Computed values

orthorhombic YPd2Sn (Pna21, #33); DFT (r2SCAN); cell volume per atom 20.6 Å3/atom; vs expt.: YPd2Sn (Fm-3m): volume 18.96 Å³/atom (diffraction)